First-principles data

r²SCAN predicts that the (10-10) surface of K3Na4Mn12Ga4As12Te4 (P-3m1) has a workfunction of 3.50 eV.
r²SCAN gives the (211) surface of LiNb6Ir (Pm-3) a workfunction of 3.81 eV.
r²SCAN predicts that the (21-32) surface of Ti5Si3C (P63/mcm) has a workfunction of 3.69 eV.
r²SCAN gives the (211) surface of WTc3 (P42/mmc) a workfunction of 4.52 eV.
r²SCAN predicts that the (110) surface of NbGa2Al (I4/mmm) has a workfunction of 4.08 eV.
r²SCAN predicts that orthorhombic Fe2Pt3(100) (Fdd2) has a workfunction of 5.08 eV.
In the lab, TiTe2 (1T-CdI2 type, P-3m1) shows a work function of 5.5 eV ((001) face, very-low-energy electron diffraction). r²SCAN+D4 gives CdI2-type TiTe2(0001) a workfunction of 4.99 eV.
r²SCAN gives the (001) surface of Cu2In5O4Cl4 (Pmmn) a workfunction of 4.80 eV.
r²SCAN gives orthorhombic NbCuSi(112) (Pnma) a workfunction of 4.67 eV.
r²SCAN gives hexagonal Sc8Hf3TaN12(10-12) (P63/mmc) a workfunction of 4.09 eV.
r²SCAN gives the (10-10) surface of Sc2WC2N (P63/mmc) a workfunction of 3.65 eV.
r²SCAN+rVV10 predicts that hexagonal Lu2AsTe(10-12) (P63/mmc) has a workfunction of 3.35 eV.